MS-B86bl gives PdNi4Ag [F-43m] (remark: doubtful: a missing or small moment may come from starting with too little spin, or none) a density of states within about 0.2 eV of the Fermi energy of 1.161 states/eV per atom.
r2SCAN+D3(BJ) gives monoclinic BiBr₂I [#12] a cell volume per atom of 38.7 Å³/atom.
r2SCAN gives tetragonal BaGe₂IrPb [#107] a D_calc of 9.513 g/cm3, an average distance from each atom to its closest neighbor of 2.743 Å, a length of lattice vector a of 4.708 Å, a cell length c of 10.74 Å and a ⟨dNN⟩ (Ir site, 5-fold coordination) of 2.550 Å.
PBEsol predicts that tetragonal AlMn₅Si₄ [#123] (remark: doubtful: it relaxed to a cell whose proportions differ from the given one's by over 8%) has a magnetic moment of 0.34 μB per atom.
LDA predicts that tetragonal AlTi₂W [#123] has a density of states within about 0.2 eV of the Fermi energy of 0.587 states/eV per atom, a mean Fermi speed of 3.971 10⁵ m/s, a shear modulus (VRH average) of 80.12 GPa, a Hill-averaged Young's modulus of 206.7 GPa, an elastic constant C11 of 265.5 GPa and an elastic constant C12 of 129.7 GPa.
AM05 gives tetragonal Ag₃Hg₄ [#139] a density of states within about 0.2 eV of the Fermi energy of 0.321 states/eV per atom.
PBEsol predicts that Hf2TiSiO8 [Cmm2] has a static dielectric constant of 63.8.
HSE06 predicts that cubic Br₆Cs₂KY [#225] (+1.2% isotropic strain within the (001) plane) has a D_calc of 3.405 g/cm3, an average distance from each atom to its closest neighbor of 3.106 Å, a shortest bond length from K to its first coordination sphere of 3.138 Å, a longest K bond length in the first coordination shell of 3.210 Å and a strain perpendicular to the (001) plane of -0.342 %.
r2SCAN+D3(BJ) predicts that Ga4Te2SeS [R3m] has a bulk modulus K of 29 GPa.
PBEsol gives Fe2SiGe [P21] a magnetic moment of 0.45 μB per atom. Experiment gives FeSi0.5Ge0.5 (alloy, cubic FeSi type, P213) a saturation moment per atom of 0.1 μB (polycrystal, 5 K, spontaneous moment, SQUID magnetometry).
HSE06+D3(BJ) gives monoclinic zirconium(IV) molybdate (ZrMo₂O₈) [#12] (-1.6% [001] uniaxial strain) a theoretical direct gap Eg,dir of 4.454 eV.
HSE06 gives orthorhombic Ca₃CdO₄ [#47] a CBM effective mass of 0.36 m_0.
rev-vdW-DF2 predicts that trigonal Mo₂STe₃ [#156] (+1% isotropic strain within the (0001) plane) has an E_strained − E_unstrained of 2.336 meV/atom and a mean biaxial stress (tension positive) of 1.649 GPa.
LDA gives HgGaCl4 [P-1] (+2.4% uniaxial strain along [100]) an E_strained − E_unstrained of 1.085 meV/atom and a uniaxial stress σ (positive in tension) of 0.612 GPa.
r2SCAN gives triclinic Ge₃Sc₄Si [#2] (ordered, space group P1̄, 50% unlike pairs) a cell volume per atom of 18.8 Å³/atom.
GW (G₀W₀@PBE) gives tetragonal Li₂Nb₂O₇Sr [#139] a theoretical Eg of 3.02 eV.
LDA gives monoclinic IrTa₉ [#12] (-2% [010] uniaxial strain) a density of states within about 0.2 eV of the Fermi energy of 0.938 states/eV per atom.
r2SCAN+rVV10 gives trigonal Se₁₀W₄Zr [#164] a density of states within about 0.4 eV of the Fermi energy of 0.413 states/eV per atom.
r2SCAN predicts that monoclinic scandium oxide fluoride [#14] (+1% isotropic strain within the (001) plane) has a length of lattice vector a of 5.235 Å, a unit-cell parameter b of 5.211 Å, a cell length c of 5.226 Å, a D_calc of 3.787 g/cm3, an average distance from each atom to its closest neighbor of 2.104 Å and a shortest bond length from F to its first coordination sphere of 2.147 Å. Experiment gives ScOF (P21/c) a = 5.167, b = 5.147, c = 5.248 Å (experimental cell quoted from Mater. Res. Bull. 14, on the paper's own axes).
PBEsol gives Ti2MnRu3 [P4/mmm] a density of states within about 0.2 eV of the Fermi energy of 0.758 states/eV per atom, a spin polarization around the Fermi energy of 67.14 %, a maximum spin magnetic moment on a single atom of 3.024 μ_B, a MAE (positive for easy axis) of -0.029 meV/atom, a MCA energy density (+ easy axis, − easy plane) of -0.334 MJ/m³ and a local orbital moment on the most magnetic species of 0.021 μ_B.
PBEsol predicts that Si4Ge3Sn [Pmm2] (+1.5% biaxial strain in the (010) plane) has a lowest zone-center optical phonon frequency (negative if imaginary) of 68.96 1/cm.
SCAN+rVV10 predicts that tetragonal B₃Cr₅ [#140] (-0.75% isotropic strain within the (001) plane) has a theoretical Eg of 0.00 eV. In the lab, unstrained B3Cr5 (I4/mcm) shows a band gap of 0 eV (metallic, no gap).
r2SCAN gives hexagonal NiSn₈ [#189] a ΔEf of 0.12 eV atom⁻¹.
HSE12 predicts that monoclinic Br₇STa₃ [#8] has a theoretical direct gap Eg,dir of 1.894 eV and a median optical transition energy of 6.927 eV.